Q: What does GGA-PBEsol give for Ni4Zn3Ge5 in P-43m?
A: The crystallographic density Dx is 7.55 g/cm^3 and the D(EF) is 0.44 per eV per atom.

Task: estimate the a calculation of effective masses (r2SCAN on HSE06's structure, without spin-orbit coupling) result for rhombohedral In3 La1 O6 in R3, no. 146.
Answer: hole effective mass in the lightest direction 2.46 m0, effective hole mass mh* along the direction of largest mass 11.97 m0, VB1–VB2 splitting at the VBM 0.25 eV, minimum interband spacing to the next-higher band over near-edge electron states 3.01 eV and minimum splitting between the top two valence bands near the VBM 0.09 eV

Q: What does r2SCAN+rVV10 give for hexagonal Pr3 Sb5 Ti1 in P6₃/mcm, no. 193?
A: The E_form is -1.09 eV/atom.

Q: What does r²SCAN give for rhombohedral H2 S2 Y3 in R3̄m, no. 166?
A: The ωp,min over all directions is 3.82 eV, the ħω_p (largest principal component) is 5.45 eV, the r.m.s. velocity on the Fermi surface is 6.62 10⁵ m/s, the resistivity–mean free path product is 17.9 10⁻¹⁶ Ω m², the minimum ρλ over the transport axes is 12.1 10⁻¹⁶ Ω m² and the ρλ along the worst axis is 23.6 10⁻¹⁶ Ω m².

Q: What does GGA-PBEsol give for trigonal Ag1 Al7 Cd1 in P3̄m1, no. 164?
A: The volume per atom is 16.8 Å3/atom.

Q: What does r²SCAN give for cubic distrontium silicide in Fm3̄m, no. 225?
A: The volume per atom is 37.0 Å3/atom.
As measured, Sr2Si (Pnma) has a volume of 33.35 Å³/atom (diffraction).

Q: What does r²SCAN give for hexagonal Pd1 Pr1 Sb1 in P6̄m2, no. 187?
A: The volume per atom is 25.1 Å3/atom.

Task: estimate the r2SCAN+rVV10 with independent particles and HSE06's gap result for monoclinic F4 Li11 O9 Ta3 in Cm, no. 8.
Answer: ε∞ (IPA) 3.97, V-number 14.9, polarization anisotropy of the absorption onset 2.54 eV and maximum theoretical power conversion efficiency (PCE) of a solar absorber layer 500 nm thick 2.5 %

Task: estimate the r²SCAN result for CeIrGa2 in Cmcm.
Answer: crystallographic density Dx 10.44 g/cm^3, cohesive energy per atom 4.97 eV/atom and D(EF) 1.056 per eV per atom

Task: estimate the HSE result for CsPb2Ta3O10 in P4/mmm.
Answer: computed band gap Eg 3.19 eV

Q: What does r²SCAN give for Lu2NBr2 in R-3m?
A: The spin polarization of the current (negative for minority spin) is 0.0 %, the ωp,min over all directions is 0.76 eV, the ħω_p (largest principal component) is 4.09 eV, the resistivity–mean free path product is 26.4 10⁻¹⁶ Ω m², the minimum ρλ over the transport axes is 17.9 10⁻¹⁶ Ω m² and the ρλ along the worst axis is 435.6 10⁻¹⁶ Ω m².

Q: What does r2SCAN+D4 give for alpha-cadmium uranate?
A: The computed band gap Eg is 2.27 eV.

Q: What does PBE, for the best-conducting or the mean polarisation give for Pt2In6Te in I4/mmm (wavelength: 800, thickness: 10)?
A: The energy of the first plasmon for the polarisation of highest conductivity or averaged over polarisations is 11.92 eV.

Task: estimate the r²SCAN result for Ruddlesden-Popper SrLa₂Al₂O₇.
Answer: optical permittivity ε_opt 4.06, frequency of the lowest-lying optical mode 96 cm-1 and maximum phonon frequency ω_max at Γ (with NAC) 807 cm-1

Task: estimate the r²SCAN result for half-Heusler LiMgSb.
Answer: optical permittivity ε_opt 9.94, lowest zone-center optical phonon frequency 149 cm-1, maximum phonon frequency ω_max at Γ (with NAC) 276 cm-1 and mean polar phonon frequency 149 cm-1

Q: What does r2SCAN+rVV10 with independent particles and HSE06's gap, at 589 nm give for trigonal B2 K2 O7 Sb2 in P3̄m1, no. 164 (gap: HSE06, wavelength: 589, thickness: 500)?
A: The sub-direct-gap refractive index n(589 nm) is 2.00 and the optical birefringence at λ = 589 nm (provided ħω is below the direct bandgap) is 0.202.